First-principles data

Formula; Symmetry; System; Method; Remark; Result; measured
rhombohedral Ca3Ag2Al7; R-3m, #166; point defect C(i)×, 48-atom cell; r²SCAN+D3(BJ)-ATM+SOC; -; density of states within about 0.4 eV of the Fermi level 0.344 states/eV per atom; -
TiSiSb; -; (100) film, about 9 Å thick (on the ordered crystal's own axes); HSE; -; density of states within about 0.2 eV of the Fermi level 0.522 states/eV per atom; -
(311) fluorite NpO2 surface; -; 8.0 Å film; r²SCAN; doubtful: the cell isn't fully relaxed; computed band gap 0.60 eV; NpO2 (Fm-3m): optical gap 2.85 eV (give or take 0.1, at room temperature, by optical absorption, on an epitaxial film)
tetragonal Fe5GaP; P4/mmm, #123; point defect Ni(Fe) (12-fold site), 1 in 20; r²SCAN; -; "lattice constant a 3.648 Å; lattice constant c 6.474 Å; mean distance from the doped site to its 12 nearest neighbours 2.573 Å; change in volume per atom 0.090 %"; -
orthorhombic Hf3Zr6N; Cmc2_1, #36; -; r²SCAN; -; density of states within about 0.4 eV of the Fermi level 0.734 states/eV per atom; -
hexagonal K2AgCuTe2; P-6m2, #187; point defect Pb(Ag), 1 in 4; WC; doubtful: the moment doesn't fit the electron count, so bands are partly filled on this k-mesh; "computed widest gap near the Fermi level 0.520 eV; computed gap between filled and empty levels 0.000 eV"; -
orthorhombic B2NP; Pmc2_1, #26; point defect S(P), 1 in 16; HSE; -; "computed widest gap near the Fermi level 1.754 eV; computed gap between filled and empty levels 0.000 eV"; -
Sr2Cu3O5; Cmmm; Ag substituting for Cu (site 1 of 2), 1 in 12; r²SCAN; -; substitution energy 1.06 eV; -
Ba2YS3; -; (10-10) film, about 14 Å thick (on the ordered crystal's own axes); HSE; -; work function 2.43 eV; -
monoclinic Hf2Nb2CoNiGe4; Cm, #8; -; r²SCAN; -; formation energy -0.57 eV/atom; -
(11-20) rhombohedral FeCo3Ni4 surface; R3m, #160; 6.1 Å film; PET-OMat-S (machine-learned potential); -; surface energy 2.42 J/m2; -
trigonal MgCd3Zn2Se6; P3m1, #156; point defect Zn(Cd)× (site 1 of 3), 48-atom cell; GGA-PBEsol; -; "computed widest gap near the Fermi level 0.765 eV; computed gap between filled and empty levels 0.765 eV"; -
Ta3W; P4/mmm; -; RPA@r²SCAN; -; energy of mixing from W and Ta in the Im-3m structure -26.18 meV/atom; -
half-Heusler TiPtGe; F-43m; V substituting for Ge, 25% V; PBEsol+DMFT; -; "largest lasting moment of a d shell in the paramagnet 1.920 μB; largest instantaneous moment of a d shell 2.531 μB"; -
(0001) hexagonal Ga3Bi surface; P6_3/mmc, #194; 11.5 Å film; r²SCAN-L; doubtful; density of states within about 0.2 eV of the Fermi level 0.453 states/eV per atom; -
Sc6As2Se3S; C2; -; GGA-PBEsol; -; volume 19.3 Å³/atom; -
(100) orthorhombic PtAu surface; Cmmm, #65; 6.9 Å film; vdW-DF3-opt1; doubtful: it includes the strain energy of another functional's geometry; surface energy 2.13 J/m2; -
Mg2Hg2Te3Se; Pm; -; r²SCAN; -; mean electron effective mass 0.11 m_e; -
cubic HfFe2Ge; Fm-3m, #225; point defect V(Fe)×, 32-atom cell, from the pure elements; r²SCAN; doubtful; formation energy 0.37 eV; -
tetragonal Sc2RuZn2; I4/mmm, #139; -; GGA-PBEsol; doubtful; density of states within about 0.2 eV of the Fermi level 0.315 states/eV per atom; -
trigonal Hf2ZrS3Se3; P31m, #157; two-dimensional structure, 2 layers; HSEsol+SOC; -; mean electron effective mass 0.41 m_e; -
orthorhombic In3Ga3P4As2; Pmm2, #25; point defect O(i)×, 24-atom cell, from the pure elements; N12; doubtful: it includes the strain energy of another functional's geometry; formation energy -1.77 eV; -
hexagonal U3O8; -; point defect Hf(U), 11.1% Hf; mTASK; -; "net spin moment of the cell 3.998 μB; largest spin moment on one atom 0.735 μB"; -
InGaPAs; Pmm2; (100) surface, 10.1 Å film; HISS; doubtful: it includes the strain energy of another functional's geometry; surface energy 0.71 J/m2; -
triclinic MgCd5HgTe7; P1, #1; point defect I(Te) (site 5 of 7), 1 in 14; r²SCAN; -; "lattice constant a 4.694 Å; lattice constant b 10.39 Å; lattice constant c 11.43 Å; mean distance from the doped site to its 4 nearest neighbours 3.111 Å; change in volume per atom 2.331 %"; -
BaPbHgO2Br2; Cm; Cu substituting for Hg, 1 in 4; GGA-PBEsol; -; "net spin moment of the cell 1 μB; largest spin moment on one atom 0.469 μB"; -
tetragonal Hf2ZrTiO8; P-42m, #111; point defect F(i)×, 24-atom cell; r²SCAN; -; largest shift of a host atom 0.226 Å; -
(100) tetragonal BaRhPdSb2 surface; P4/nmm, #129; 4.7 Å film; optB88-vdW; doubtful: it includes the strain energy of another functional's geometry; surface energy 0.74 J/m2; -
TiNbCAs; P-3m1; (11-20) surface, 4.9 Å film; r²SCAN; -; work function 4.15 eV; -
SrRh2B2N; I4/mmm; K substituting for Sr, 1 in 5; r²SCAN+D3(BJ)-ATM; -; substitution energy 2.50 eV; -
trigonal K2SiH6; -; point defect V(H)×, 54-atom cell, from the pure elements; r²SCAN; -; formation energy 1.27 eV; -
(101) tetragonal Ca9In4 surface; I4/m, #87; 14.7 Å film; DFT-LDA; -; density of states within about 0.2 eV of the Fermi level 0.784 states/eV per atom; -